Calculated properties

WC-type ZrS [P-6m2] by r2SCAN+SOC -> volume 17.9 Å³/atom; vs measured: ZrS (P4/nmm): volume = 19.88 Å³/atom (diffraction)
tetragonal Zn5S2Te3 [I-4m2] by WC -> mh* (harmonic average over directions) 0.253 m_0
trigonal Sn2S3Te [P3m1], lattice parameters set to Zr2S3Te values by HSE -> computed bandgap energy 0.00 eV
tetragonal NbTi2Si2 [P4/mbm], uniaxial [110] strain of -1.5% by r2SCAN+SOC -> computed bandgap energy 0.00 eV